With DFT-LDA, we obtain for NiHg (Pm-3m) (compare: mixture) a volume V calculated within the local density approximation (LDA) of 14.25 Å3/atom and an energy of formation ΔE_f (DFT-LDA) of 0.094 eV/atom. In experiments on NiHg (P4/mmm), the volume is 13.99 Å³/atom (diffraction).